Crystal & Space group & Functional & Remark & Result & experimental value \\
\hline
NbTaCu6Se8 & F-43m, #216 & r2SCAN & - & lattice thermal conductivity along a at 300 K by the Boltzmann equation in r2SCAN 5.76 W/(m K); lattice thermal conductivity along b at 300 K by the Boltzmann equation in r2SCAN 5.76 W/(m K); lattice thermal conductivity along c at 300 K by the Boltzmann equation in r2SCAN 5.76 W/(m K); free path beyond which half of the heat is carried at 300 K by the Boltzmann equation in r2SCAN 149.1 nm; mean lattice thermal conductivity with one isotope of each element at 300 K by the Boltzmann equation in r2SCAN 5.81 W/(m K); share of the heat-carrying phonons' scattering that is by four-phonon collisions at 300 K by the Boltzmann equation in r2SCAN 9.4 % & - \\
Gd4AsSe3 & I4/mmm, #139 & r2SCAN & without scattering by electrons or spins; metallic, and in good metals electrons carry most of the heat; the lattice part leaves out scattering by electrons, so may be too high & lattice thermal conductivity along a at 300 K by the Boltzmann equation in r2SCAN 31.46 W/(m K); lattice thermal conductivity along b at 300 K by the Boltzmann equation in r2SCAN 31.46 W/(m K); lattice thermal conductivity along c at 300 K by the Boltzmann equation in r2SCAN 25.21 W/(m K); mean lattice thermal conductivity with one isotope of each element at 300 K by the Boltzmann equation in r2SCAN 30.42 W/(m K); lattice thermal conductivity in its best direction at 300 K by the Boltzmann equation in r2SCAN 31.46 W/(m K) & - \\
Bi7Cs3Se12 & Cm, #8 & r2SCAN & - & lattice thermal conductivity along a at 300 K by the Boltzmann equation in r2SCAN 0.44 W/(m K); lattice thermal conductivity along b at 300 K by the Boltzmann equation in r2SCAN 0.90 W/(m K); lattice thermal conductivity along c at 300 K by the Boltzmann equation in r2SCAN 0.39 W/(m K); free path beyond which half of the heat is carried at 300 K by the Boltzmann equation in r2SCAN 17.4 nm; mean lattice thermal conductivity with one isotope of each element at 300 K by the Boltzmann equation in r2SCAN 0.61 W/(m K); share of the heat-carrying phonons' scattering that is by four-phonon collisions at 300 K by the Boltzmann equation in r2SCAN 11.7 % & - \\
scheelite-type ZnSrF4 & - & r2SCAN & - & lattice thermal conductivity along a at 300 K by the Boltzmann equation in r2SCAN 1.96 W/(m K); lattice thermal conductivity along b at 300 K by the Boltzmann equation in r2SCAN 1.96 W/(m K); lattice thermal conductivity along c at 300 K by the Boltzmann equation in r2SCAN 1.72 W/(m K); free path beyond which half of the heat is carried at 300 K by the Boltzmann equation in r2SCAN 6.2 nm; mean lattice thermal conductivity with one isotope of each element at 300 K by the Boltzmann equation in r2SCAN 1.88 W/(m K); share of the heat-carrying phonons' scattering that is by four-phonon collisions at 300 K by the Boltzmann equation in r2SCAN 17.7 % & - \\
wurtzite-stannite CdCu2GeS4 & - & r2SCAN & - & lattice thermal conductivity along a at 300 K by the Boltzmann equation in r2SCAN 4.91 W/(m K); lattice thermal conductivity along b at 300 K by the Boltzmann equation in r2SCAN 3.88 W/(m K); lattice thermal conductivity along c at 300 K by the Boltzmann equation in r2SCAN 4.77 W/(m K); free path beyond which half of the heat is carried at 300 K by the Boltzmann equation in r2SCAN 147.5 nm; mean lattice thermal conductivity with one isotope of each element at 300 K by the Boltzmann equation in r2SCAN 4.58 W/(m K); share of the heat-carrying phonons' scattering that is by four-phonon collisions at 300 K by the Boltzmann equation in r2SCAN 16.0 % & - \\
Be2TeS & I-42d, #122 & r2SCAN & - & lattice thermal conductivity along a at 300 K by the Boltzmann equation in r2SCAN 30.81 W/(m K); lattice thermal conductivity along b at 300 K by the Boltzmann equation in r2SCAN 30.81 W/(m K); lattice thermal conductivity along c at 300 K by the Boltzmann equation in r2SCAN 34.62 W/(m K); free path beyond which half of the heat is carried at 300 K by the Boltzmann equation in r2SCAN 360.5 nm; mean lattice thermal conductivity with one isotope of each element at 300 K by the Boltzmann equation in r2SCAN 37.00 W/(m K); share of the heat-carrying phonons' scattering that is by four-phonon collisions at 300 K by the Boltzmann equation in r2SCAN 3.0 % & - \\
chalcopyrite GaCuTe2 & I-42d, #122 & r2SCAN & - & lattice thermal conductivity along a at 300 K by the Boltzmann equation in r2SCAN 11.84 W/(m K); lattice thermal conductivity along b at 300 K by the Boltzmann equation in r2SCAN 11.84 W/(m K); lattice thermal conductivity along c at 300 K by the Boltzmann equation in r2SCAN 11.81 W/(m K); free path beyond which half of the heat is carried at 300 K by the Boltzmann equation in r2SCAN 173.5 nm; mean lattice thermal conductivity with one isotope of each element at 300 K by the Boltzmann equation in r2SCAN 12.08 W/(m K); share of the heat-carrying phonons' scattering that is by four-phonon collisions at 300 K by the Boltzmann equation in r2SCAN 15.0 % & thermal conductivity = 6.7 W/(m K) (300 K, less the electrons' part, lattice part) \\
Al4CdAs4Se & R3m, #160 & r2SCAN+rVV10 & - & lattice thermal conductivity along a at 300 K by the Boltzmann equation in r2SCAN 20.89 W/(m K); lattice thermal conductivity along b at 300 K by the Boltzmann equation in r2SCAN 20.89 W/(m K); lattice thermal conductivity along c at 300 K by the Boltzmann equation in r2SCAN 5.32 W/(m K); free path beyond which half of the heat is carried at 300 K by the Boltzmann equation in r2SCAN 74.1 nm; mean lattice thermal conductivity with one isotope of each element at 300 K by the Boltzmann equation in r2SCAN 15.83 W/(m K); share of the heat-carrying phonons' scattering that is by four-phonon collisions at 300 K by the Boltzmann equation in r2SCAN 16.0 % & - \\
CaTeO4 & Pbcn, #60 & r2SCAN & - & lattice thermal conductivity along a at 300 K by the Boltzmann equation in r2SCAN 4.95 W/(m K); lattice thermal conductivity along b at 300 K by the Boltzmann equation in r2SCAN 4.23 W/(m K); lattice thermal conductivity along c at 300 K by the Boltzmann equation in r2SCAN 7.73 W/(m K); free path beyond which half of the heat is carried at 300 K by the Boltzmann equation in r2SCAN 52.6 nm; mean lattice thermal conductivity with one isotope of each element at 300 K by the Boltzmann equation in r2SCAN 5.70 W/(m K); share of the heat-carrying phonons' scattering that is by four-phonon collisions at 300 K by the Boltzmann equation in r2SCAN 3.7 % & - \\
ZrSeS & P3m1, #156 & r2SCAN+rVV10 & - & lattice thermal conductivity along a at 300 K by the Boltzmann equation in r2SCAN 12.56 W/(m K); lattice thermal conductivity along b at 300 K by the Boltzmann equation in r2SCAN 12.56 W/(m K); lattice thermal conductivity along c at 300 K by the Boltzmann equation in r2SCAN 3.15 W/(m K); free path beyond which half of the heat is carried at 300 K by the Boltzmann equation in r2SCAN 67.2 nm; mean lattice thermal conductivity with one isotope of each element at 300 K by the Boltzmann equation in r2SCAN 9.61 W/(m K); share of the heat-carrying phonons' scattering that is by four-phonon collisions at 300 K by the Boltzmann equation in r2SCAN 7.0 % & - \\
Al4Sb3As & P-43m, #215 & r2SCAN+rVV10 & - & lattice thermal conductivity along a at 300 K by the Boltzmann equation in r2SCAN 43.72 W/(m K); lattice thermal conductivity along b at 300 K by the Boltzmann equation in r2SCAN 43.72 W/(m K); lattice thermal conductivity along c at 300 K by the Boltzmann equation in r2SCAN 43.72 W/(m K); free path beyond which half of the heat is carried at 300 K by the Boltzmann equation in r2SCAN 412.4 nm; mean lattice thermal conductivity with one isotope of each element at 300 K by the Boltzmann equation in r2SCAN 44.88 W/(m K); share of the heat-carrying phonons' scattering that is by four-phonon collisions at 300 K by the Boltzmann equation in r2SCAN 18.0 % & - \\
Ga2Cu2Se3S & C2, #5 & r2SCAN & - & lattice thermal conductivity along a at 300 K by the Boltzmann equation in r2SCAN 7.33 W/(m K); lattice thermal conductivity along b at 300 K by the Boltzmann equation in r2SCAN 6.82 W/(m K); lattice thermal conductivity along c at 300 K by the Boltzmann equation in r2SCAN 6.71 W/(m K); free path beyond which half of the heat is carried at 300 K by the Boltzmann equation in r2SCAN 175.0 nm; mean lattice thermal conductivity with one isotope of each element at 300 K by the Boltzmann equation in r2SCAN 7.05 W/(m K); share of the heat-carrying phonons' scattering that is by four-phonon collisions at 300 K by the Boltzmann equation in r2SCAN 12.6 % & - \\
Ga4GeSb2Te & I-42m & r2SCAN+rVV10 & - & lattice thermal conductivity along a at 300 K by the Boltzmann equation in r2SCAN 14.02 W/(m K); lattice thermal conductivity along b at 300 K by the Boltzmann equation in r2SCAN 14.02 W/(m K); lattice thermal conductivity along c at 300 K by the Boltzmann equation in r2SCAN 12.33 W/(m K); free path beyond which half of the heat is carried at 300 K by the Boltzmann equation in r2SCAN 120.6 nm; mean lattice thermal conductivity with one isotope of each element at 300 K by the Boltzmann equation in r2SCAN 13.75 W/(m K); share of the heat-carrying phonons' scattering that is by four-phonon collisions at 300 K by the Boltzmann equation in r2SCAN 11.5 % & - \\
Er2Sn2O7 & Fd-3m & r2SCAN & - & lattice thermal conductivity along a at 300 K by the Boltzmann equation in r2SCAN 3.13 W/(m K); lattice thermal conductivity along b at 300 K by the Boltzmann equation in r2SCAN 3.13 W/(m K); lattice thermal conductivity along c at 300 K by the Boltzmann equation in r2SCAN 3.13 W/(m K); free path beyond which half of the heat is carried at 300 K by the Boltzmann equation in r2SCAN 47.0 nm; mean lattice thermal conductivity with one isotope of each element at 300 K by the Boltzmann equation in r2SCAN 3.15 W/(m K); share of the heat-carrying phonons' scattering that is by four-phonon collisions at 300 K by the Boltzmann equation in r2SCAN 14.0 % & - \\
HoN & Fm-3m, #225 & r2SCAN & - & lattice thermal conductivity along a at 300 K by the Boltzmann equation in r2SCAN 21.40 W/(m K); lattice thermal conductivity along b at 300 K by the Boltzmann equation in r2SCAN 21.40 W/(m K); lattice thermal conductivity along c at 300 K by the Boltzmann equation in r2SCAN 21.40 W/(m K); free path beyond which half of the heat is carried at 300 K by the Boltzmann equation in r2SCAN 27.5 nm; mean lattice thermal conductivity with one isotope of each element at 300 K by the Boltzmann equation in r2SCAN 21.40 W/(m K); share of the heat-carrying phonons' scattering that is by four-phonon collisions at 300 K by the Boltzmann equation in r2SCAN 13.0 % & - \\
Ag2HgO2 & P43212 & r2SCAN & - & lattice thermal conductivity along a at 300 K by the Boltzmann equation in r2SCAN 1.23 W/(m K); lattice thermal conductivity along b at 300 K by the Boltzmann equation in r2SCAN 1.23 W/(m K); lattice thermal conductivity along c at 300 K by the Boltzmann equation in r2SCAN 2.44 W/(m K); free path beyond which half of the heat is carried at 300 K by the Boltzmann equation in r2SCAN 9.6 nm; mean lattice thermal conductivity with one isotope of each element at 300 K by the Boltzmann equation in r2SCAN 1.64 W/(m K); share of the heat-carrying phonons' scattering that is by four-phonon collisions at 300 K by the Boltzmann equation in r2SCAN 13.8 % & - \\
PbAs2O6 & P-31m, #162 & r2SCAN & - & lattice thermal conductivity along a at 300 K by the Boltzmann equation in r2SCAN 10.36 W/(m K); lattice thermal conductivity along b at 300 K by the Boltzmann equation in r2SCAN 10.36 W/(m K); lattice thermal conductivity along c at 300 K by the Boltzmann equation in r2SCAN 3.54 W/(m K); free path beyond which half of the heat is carried at 300 K by the Boltzmann equation in r2SCAN 13.2 nm; mean lattice thermal conductivity with one isotope of each element at 300 K by the Boltzmann equation in r2SCAN 8.11 W/(m K); share of the heat-carrying phonons' scattering that is by four-phonon collisions at 300 K by the Boltzmann equation in r2SCAN 8.3 % & - \\
CdHgMg2Se4 & I-42m, #121 & r2SCAN+rVV10 & - & lattice thermal conductivity along a at 300 K by the Boltzmann equation in r2SCAN 2.21 W/(m K); lattice thermal conductivity along b at 300 K by the Boltzmann equation in r2SCAN 2.21 W/(m K); lattice thermal conductivity along c at 300 K by the Boltzmann equation in r2SCAN 1.28 W/(m K); free path beyond which half of the heat is carried at 300 K by the Boltzmann equation in r2SCAN 14.8 nm; mean lattice thermal conductivity with one isotope of each element at 300 K by the Boltzmann equation in r2SCAN 1.93 W/(m K); share of the heat-carrying phonons' scattering that is by four-phonon collisions at 300 K by the Boltzmann equation in r2SCAN 27.0 % & - \\
HgCd4S5 & R3m & r2SCAN & - & lattice thermal conductivity along a at 300 K by the Boltzmann equation in r2SCAN 3.24 W/(m K); lattice thermal conductivity along b at 300 K by the Boltzmann equation in r2SCAN 3.24 W/(m K); lattice thermal conductivity along c at 300 K by the Boltzmann equation in r2SCAN 1.40 W/(m K); free path beyond which half of the heat is carried at 300 K by the Boltzmann equation in r2SCAN 18.1 nm; mean lattice thermal conductivity with one isotope of each element at 300 K by the Boltzmann equation in r2SCAN 2.69 W/(m K); share of the heat-carrying phonons' scattering that is by four-phonon collisions at 300 K by the Boltzmann equation in r2SCAN 32.0 % & - \\
BeZnO2 & I-42d, #122 & r2SCAN & - & lattice thermal conductivity along a at 300 K by the Boltzmann equation in r2SCAN 28.20 W/(m K); lattice thermal conductivity along b at 300 K by the Boltzmann equation in r2SCAN 28.20 W/(m K); lattice thermal conductivity along c at 300 K by the Boltzmann equation in r2SCAN 23.46 W/(m K); free path beyond which half of the heat is carried at 300 K by the Boltzmann equation in r2SCAN 155.0 nm; mean lattice thermal conductivity with one isotope of each element at 300 K by the Boltzmann equation in r2SCAN 28.17 W/(m K); share of the heat-carrying phonons' scattering that is by four-phonon collisions at 300 K by the Boltzmann equation in r2SCAN 4.4 % & - \\
RaZn2O3 & Immm & r2SCAN & - & lattice thermal conductivity along a at 300 K by the Boltzmann equation in r2SCAN 3.52 W/(m K); lattice thermal conductivity along b at 300 K by the Boltzmann equation in r2SCAN 3.04 W/(m K); lattice thermal conductivity along c at 300 K by the Boltzmann equation in r2SCAN 2.89 W/(m K); free path beyond which half of the heat is carried at 300 K by the Boltzmann equation in r2SCAN 13.5 nm; mean lattice thermal conductivity with one isotope of each element at 300 K by the Boltzmann equation in r2SCAN 3.16 W/(m K); share of the heat-carrying phonons' scattering that is by four-phonon collisions at 300 K by the Boltzmann equation in r2SCAN 9.5 % & - \\
stannite CdCu2SiTe4 & I-42m, #121 & r2SCAN & - & lattice thermal conductivity along a at 300 K by the Boltzmann equation in r2SCAN 5.29 W/(m K); lattice thermal conductivity along b at 300 K by the Boltzmann equation in r2SCAN 5.29 W/(m K); lattice thermal conductivity along c at 300 K by the Boltzmann equation in r2SCAN 4.12 W/(m K); free path beyond which half of the heat is carried at 300 K by the Boltzmann equation in r2SCAN 117.3 nm; mean lattice thermal conductivity with one isotope of each element at 300 K by the Boltzmann equation in r2SCAN 4.98 W/(m K); share of the heat-carrying phonons' scattering that is by four-phonon collisions at 300 K by the Boltzmann equation in r2SCAN 16.9 % & - \\
half-Heusler BiPtSc & - & r2SCAN & without scattering by electrons & lattice thermal conductivity along a at 300 K by the Boltzmann equation in r2SCAN 12.02 W/(m K); lattice thermal conductivity along b at 300 K by the Boltzmann equation in r2SCAN 12.02 W/(m K); lattice thermal conductivity along c at 300 K by the Boltzmann equation in r2SCAN 12.02 W/(m K); mean lattice thermal conductivity with one isotope of each element at 300 K by the Boltzmann equation in r2SCAN 12.06 W/(m K); lattice thermal conductivity in its best direction at 300 K by the Boltzmann equation in r2SCAN 12.02 W/(m K) & - \\
ScLa3S6 & R-3, #148 & r2SCAN+rVV10 & - & lattice thermal conductivity along a at 300 K by the Boltzmann equation in r2SCAN 3.04 W/(m K); lattice thermal conductivity along b at 300 K by the Boltzmann equation in r2SCAN 3.04 W/(m K); lattice thermal conductivity along c at 300 K by the Boltzmann equation in r2SCAN 2.12 W/(m K); free path beyond which half of the heat is carried at 300 K by the Boltzmann equation in r2SCAN 73.9 nm; mean lattice thermal conductivity with one isotope of each element at 300 K by the Boltzmann equation in r2SCAN 2.74 W/(m K); share of the heat-carrying phonons' scattering that is by four-phonon collisions at 300 K by the Boltzmann equation in r2SCAN 4.8 % & - \\